Computed values

Crystal, Space group, Case, Method, Theoretical band gap Eg [eV], observed
LuScGe2O7, "C2, monoclinic", -, HSE06 hybrid DFT, 5.88, -
ZnSiN2 (11-20) surface, "R3m, rhombohedral", 6.1 Å thick film, HSE06@PBE, 2.83, -
Tl3AsSe2S, "Cm, monoclinic", -, GW (G0W0@PBE), 1.23, -
zinc blende SiGe, -, -, HSE06 hybrid DFT, 1.17, "Si0.5Ge0.5 (alloy, amorphous): optical gap = 1.45 eV (film, hydrogenated a-Si,Ge:H, about 50 at.% Ge, glow discharge, Tauc plot)"
rhombohedral BiAlO3, "R3c, rhombohedral", -, PBE0, 4.80, -
Ga2PAs, "C2/m, monoclinic", -, MS2, 0.73, "GaP0.5As0.5 (alloy, F-43m): band gap = 2.05 eV"
BiCuSeO (100) surface, "P4/nmm, tetragonal", 3.9 Å thick film, HSE06 hybrid DFT, 1.16, "bulk BiCuSeO (tetragonal ZrCuSiAs type, P4/nmm): band gap = 0.8 eV (powder, 300 K, UV-Vis diffuse reflectance)"
Ge2SeTe, P21/m, "sheet, 2 layers", HSE06@PBE, 1.19, -
CaCdF4, "P4/mmm, tetragonal", -, WC, 3.95, -
half-Heusler TaFeSb (110) surface, -, 8.3 Å thick film, r2SCAN meta-GGA, 0.00, bulk TaFeSb (F-43m): band gap = 0.53 eV (room-temperature FTIR reflectance)
Y2STe2, "Amm2, orthorhombic", -, optB86b-vdW, 0.71, -
Cu2InGaO4, "P-3m1, trigonal", -, r2SCAN meta-GGA, 0.59, -
half-Heusler MgCuBi, F-43m, "(110) surface, 11.2 Å film", DFT (PBEsol), 0.00, -
Ag3CrO4Cl, "P4/nmm, tetragonal", -, DFT-LDA, 0.73, -
CdTe, -, "(110) film, about 14 Å thick, with Se for the outermost Te", MS2, 1.29, -
Hg2ZnCdTe4, I-42m, -, HSE06 hybrid DFT, 0.73, -
KYS2 (11-20) surface, "R-3m, rhombohedral", 4.1 Å thick film, HSE06 hybrid DFT, 4.01, "KYS2 (R-3m): band gap = 4.01 eV (doped, band edge in photoluminescence excitation)"
Sc2O3 (10-11) surface, "R-3c, rhombohedral", 8.8 Å thick film, HSE06 hybrid DFT, 5.03, "bulk Sc2O3 (cubic, Ia-3): band gap = 6.0 eV"
Zr4N4Cl3I, -, nanosheet, HSE06@PBE, 3.12, -
Mg2ZnO3, "Immm, orthorhombic", -, DFT (PBEsol), 2.58, -
rock salt NaBr (110) surface, -, 8.4 Å thick film, AM05, 3.96, "bulk NaBr (NaCl structure, Fm-3m): band gap = 7.5 eV"
FeNiB2, -, "(010)-oriented slab, thickness ≈ 9 Å, indices referred to the ordered cell, Mn substituted for the outermost Fe", DFT (PBEsol), 0.00, -
TaNbN2, Imm2, "(100) surface, 8.9 Å film", rev-vdW-DF2, 0.00, -
wurtzite GaAs, P63mc, "(11-20) surface, 6.0 Å film", HSE06 hybrid DFT, 1.48, "bulk GaAs (phase not stated): band gap = 1.42 eV (298 K, direct, high purity)"